NiC$_{2}$N$_{2}$S$_{2}$ [No. 12], gallium atom occupying a nickel lattice site, 1/4 substitution
functional: rVV10
remark: doubtful
computed widest gap near the Fermi level: 0.904 eV
experiment: undoped NiC2N2S2 (C2/m): band gap = 2.5 eV (powder, diffuse reflectance)

Cu$_{2}$ZnSiS$_{4}$ [No. 31], nickel atom occupying a copper lattice site, 1/8 substitution
functional: DD-RSH-CAM
computed widest gap near the Fermi level: 3.057 eV
computed gap between filled and empty levels: 3.057 eV
net spin moment of the cell: 1 μB
largest spin moment on one atom: 1.007 μB
experiment: undoped Cu2ZnSiS4 (wurtz-stannite, Pmn21): band gap = 3.1 eV (indirect, E parallel to c, extrapolated to 0 K)

Cd$_{3}$Zn$_{5}$S$_{4}$Se$_{4}$ [No. 156], iodine atom occupying a selenium lattice site (site 1 of 4), 1/12 substitution
functional: DFT-r2SCAN
computed widest gap near the Fermi level: 0.948 eV
computed gap between filled and empty levels: 0.000 eV

Zn$_{3}$Al$_{2}$Sn$_{3}$N$_{8}$ [No. 81], neutral vacancy on the tin sublattice (site 2 of 2), calculated in a cell of 32 atoms
functional: DD-r2SCANH
computed widest gap near the Fermi level: 0.734 eV
computed gap between filled and empty levels: 0.734 eV
net spin moment of the cell: 4 μB
largest spin moment on one atom: 0.664 μB

Rb$_{6}$HgS$_{4}$ [No. 186], gold atom occupying a mercury lattice site, 1/4 substitution
functional: vdW-DF-C09
computed widest gap near the Fermi level: 1.077 eV
computed gap between filled and empty levels: 0.000 eV

Na$_{2}$LiScCl$_{6}$ [No. 146]
functional: DD-RSH-CAM
computed widest gap near the Fermi level: 8.190 eV
computed gap between filled and empty levels: 8.190 eV

RbGaP [C2/m], neutral Ga vacancy, 36-atom cell
functional: DD-RSH-CAM
computed widest gap near the Fermi level: 0.634 eV
net spin moment of the cell: 1 μB
largest spin moment on one atom: 0.183 μB

Ba2Sc2O5 [Pbam]
functional: DFT-HSE06
computed widest gap near the Fermi level: 4.183 eV
computed gap between filled and empty levels: 4.183 eV